Compound, Symmetry, Case, Theory, Remark, Result, measured
Li4SiGeO6, Cm, -, DFT (PBEsol), -, volume 10 Å³/atom, -
SnWO5, Pmc21, -1.6% biaxial strain in the (100) plane, MACE-MPA-0 (machine-learned potential), doubtful: it relaxed to a cell whose proportions differ from the given one's by over 8%, "mean in-plane stress, positive in tension -0.572 GPa", -
orthorhombic Mn2FePtNi12, "Pmmm, orthorhombic", -, PW91, -, calculated band gap 0.0 eV, -
hexagonal BaTaS3, "P63/mmc, hexagonal", -, DFT (PBE), -, formation energy -1.5 eV/atom, -
Sr2AsF, P4/mmm, -1% biaxial strain in the (001) plane, DFT (LDA), -, lowest optical phonon at the zone centre (negative if imaginary) -29.48 cm⁻¹, -
tetragonal W2SeO9, "P4/mmm, tetragonal", under an applied pressure of 3 GPa, DFT (PBE), -, calculated band gap 0.0 eV, -
ScBi2FeO6, R3, -2% biaxial strain in the (0001) plane, PBE+U, doubtful, electron effective mass 4.15 m_e, -
L12 PtCu3, -, -, DFT (r2SCAN), -, formation energy -0.2 eV/atom, "formation enthalpy -0.1119 eV/atom (powder, direct synthesis calorimetry)"